* CaIn₂O₆Sn (R3): BLYP (remark: doubtful: it includes the strain energy of another functional's geometry) formation energy -1.84 eV atom⁻¹
* Ni7Zn (Fm-3m): MACE-MPA-0 (machine-learned potential) average volume per atom 11.1 A^3/atom
* C₄SiTa₂W (P3m1), -0.8% biaxial strain parallel to (0001): hybrid DFT (HSE06) computed electronic band gap 0.00 eV
* r-BN (R3m), at a pressure of 4.5 GPa: rev-vdW-DF2 (remark: without LO-TO splitting) highest optical phonon frequency at Γ 1362 cm^-1 [expt.: BN (rhombohedral, ABC stacking, R3m) at ambient pressure: highest zone-centre phonon = 1366 cm⁻¹ (powder, Raman spectroscopy)]
* Au₆Hg₂Pt₃Zn (Cmm2): hybrid DFT (HSE06) DOS within ~0.4 eV of EF 0.251 states/eV per atom
* NbPd₂ (Cmcm), keeping the NbNi₂ lattice: vdW-DF-C09 DOS within ~0.2 eV of EF 0.696 states/eV per atom
* PdSnTe₂ (R3̄m): SG4 (remark: without LO-TO splitting) highest optical phonon frequency at Γ 143 cm^-1
* GeMg₂O₄ (Imma), uniaxial [001] strain of +2%: HISS computed Eg (direct) 6.224 eV, elastic strain energy 2.424 meV per atom, stress along the uniaxial loading direction (positive for tension) 3.788 GPa [expt.: GeMg2O4 (spinel, Fd-3m): optical gap = 5.1 eV (film, spectroscopic ellipsometry)]
* HgSeTe₃Zn₃ (R3m): r2SCAN+D3(BJ)-ATM formation energy -0.48 eV atom⁻¹
* LaRbSeTe (R3m): hybrid DFT (HSE06) computed Eg (direct) 2.975 eV, hole effective mass (harmonic mean over directions) 0.544 m_0
* Ba₆S₃SeTe₂ (C2): r2SCAN+D4 (remark: doubtful) effective mass of electrons 0.43 m_0
* Mn₂Ta₃Ti₄V (Amm2): DFT (PBEsol) DOS within ~0.4 eV of EF 1.405 states/eV per atom, highest phonon frequency at q = 0 for the cell used in the calculation 302.9 cm^-1
* δ-NW (P6̄m2), [11̄00], [112̄0] shear strain component = +1.8%: DFT (r2SCAN) mean NN distance 2.185 Å, shortest center-to-vertex distance in the W coordination polyhedron 2.185 Å, distance from tungsten to the furthest atom in its first coordination sphere 2.198 Å
* La3Zn3Si2Ge (R32): DFT-LDA formation energy -0.67 eV atom⁻¹
* Au₂Se₃Ti (Imm2): MACE-MPA-0 (machine-learned potential) formation energy -0.41 eV atom⁻¹
* BeCu2SnS4 (I-4): hybrid DFT (HSE06) computed electronic band gap 1.87 eV
* CdMgSeTe (I2₁2₁2₁): DFT (PBEsol) formation energy -0.73 eV atom⁻¹
* Ag₂Cs₂HfS₄ (C222): DFT (PBEsol) hole effective mass (harmonic mean over directions) 0.883 m_0, Hill shear modulus 15.34 GPa, Hill-averaged Young's modulus 38.68 GPa, highest phonon frequency at q = 0 for the cell used in the calculation 363.7 cm^-1, VRH Poisson's ratio 0.261, polycrystalline longitudinal elastic wave velocity vl 3.013 km/s
* AgGa₂In (Pmm2): DFT (PBEsol) frequency of the lowest Γ-point optical mode (negative values denote imaginary frequencies) 46.69 cm^-1
* Pb4Se3Te (Cmmm): DFT-LDA formation energy -0.48 eV atom⁻¹
* Mo₃Rh (Pm3̄n), keeping the Nb₃Rh lattice: OFR2 DOS within ~0.2 eV of EF 1.477 states/eV per atom
* H₄Hf₂S₃Se (Cm): rVV10 (remark: doubtful: the cell and its end members may not have kept one structure) excess enthalpy over a mechanical mixture of C2/m HfH₂Se₂ and C2/m HfH₂S₂ 0.157 meV per atom
* Cu₃Mg₂Ni (R3̄m): SevenNet-0 (machine-learned potential) elastic stiffness c44 33.86 GPa, VRH Poisson's ratio 0.342, polycrystalline longitudinal elastic wave velocity vl 5.129 km/s, polycrystalline transverse sound velocity 2.516 km/s, Debye temperature from elastic constants 348.2 K
* As₃Co₂Ni₃Pd (Amm2): TM average volume per atom 12.2 A^3/atom
* orthorhombic GeNi, uniaxial [010] strain of -1.5%: DFT (PBEsol) (remark: doubtful) elastic strain energy 0.539 meV per atom
* YScCu2Ga2 (P-3m1): DFT (PBEsol) in-plane ρλ product 16.75 10⁻¹⁶ Ω m², ρλ along the c-axis 14.20 10⁻¹⁶ Ω m², VRH Poisson's ratio 0.239, polycrystalline longitudinal elastic wave velocity vl 5.301 km/s, polycrystalline transverse sound velocity 3.103 km/s, Debye temperature from elastic constants 395.8 K
* KTlPb2Cl6 (R3): DFT-LDA (remark: doubtful: it relaxed to a cell whose proportions differ from the given one's by over 8%) formation energy -1.53 eV atom⁻¹
* AgClCs₂ (P4/mmm): RS-DDH computed electronic band gap 1.40 eV
* O₃PbTa (Pm3̄m): hybrid DFT (HSE06) computed electronic band gap 0.00 eV
* Pb₃Se₄ (Pbam): DFT (PBEsol) (remark: doubtful: it relaxed to a cell whose proportions differ from the given one's by over 8%) Hill shear modulus 16.20 GPa, Hill-averaged Young's modulus 42.65 GPa, VRH Poisson's ratio 0.316, polycrystalline longitudinal elastic wave velocity vl 2.755 km/s, polycrystalline transverse sound velocity 1.428 km/s, Debye temperature from elastic constants 156.7 K
* CaRu₂Si₂Y (P4mm): DFT (r2SCAN) average volume per atom 19.5 A^3/atom
* BaZn2GeAs (I4mm): vdW-DF3-opt2 average volume per atom 22.2 A^3/atom